Calculated properties

Task: estimate the DFT-PBEsol result for orthorhombic Mg$_{3}$SnSe$_{2}$Te$_{2}$ (space group Pmmm).
Answer: volume 24.8 Å³/atom

Q: What does PET-OMat-S (machine-learned potential) give for ZrSi3C4 (space group Pm) (at 3 GPa)?
A: The volume is 12.7 Å³/atom.

Task: estimate the DFT-PBEsol result for scheelite HfGeO$_{4}$ (+1.5% biaxial strain in the (001) plane).
Answer: volume 10.4 Å³/atom
In the lab, unstrained HfGeO4 (I41/a) shows a volume of 10.34 Å³/atom (diffraction).

Q: What does DFT-PBE give for SnO2 (space group P6222)?
A: The volume is 23.2 Å³/atom.
Measurements on SnO2 (P42/mnm) find a volume of 11.91 Å³/atom (diffraction).

Task: estimate the DFT-PBEsol result for RbLaCuO3 (space group Imm2).
Answer: volume 15.2 Å³/atom

Q: What does DFT-PBEsol give for tetragonal TaCrN$_{2}$ (space group P4/mmm)?
A: The volume is 9.7 Å³/atom.

Q: What does DFT-PBEsol give for orthorhombic WTi$_{3}$O$_{8}$ (space group C222) (-3% biaxial strain in the (010) plane)?
A: The volume is 11.6 Å³/atom.

Task: estimate the rev-vdW-DF2 result for Rb2Sr2Cl3I3 (space group Pmmm).
Answer: volume 43.8 Å³/atom

Q: What does PET-OMAD-S (machine-learned potential) give for orthorhombic InGaSTe (space group Pmn2$_{1}$) (-1.5% uniaxial strain along [100])?
A: The volume is 25.2 Å³/atom.

Q: What does CHGNet 0.3.0 (machine-learned potential) give for hexagonal Ba$_{2}$CuS$_{3}$ (space group P$\bar{6}$) (at 1.5 GPa)?
A: The volume is 33.7 Å³/atom.

Task: estimate the DFT-PBE result for Zr2TiMoSi8 (space group P2) (-1% uniaxial strain along [100]).
Answer: volume 15.1 Å³/atom

Q: What does PBE+U give for LiLa4VO8 (space group Cmmm)?
A: The volume is 13.6 Å³/atom.

Q: What does rigid-ion Morse (force field) give for orthorhombic TiSiO$_{4}$ (space group Pnc2) (-1% biaxial strain in the (001) plane) (remark: doubtful: it relaxed to a cell whose proportions differ from the given one's by over 8%)?
A: The volume is 9.7 Å³/atom.

Q: What does DFT-PBE give for Li4PbSe2I2 (space group P4/mmm)?
A: The volume is 28.3 Å³/atom.

Q: What does PET-OMat-S+D3(BJ) (machine-learned potential) give for hexagonal CrSi$_{2}$?
A: The volume is 11.5 Å³/atom.
When it is measured, the volume is 12.02 Å³/atom (diffraction).

Task: estimate the MACE-MPA-0 (machine-learned potential) result for CsKSnCl6 (space group F-43m) (-1.6% uniaxial strain along [001]).
Answer: volume 32.0 Å³/atom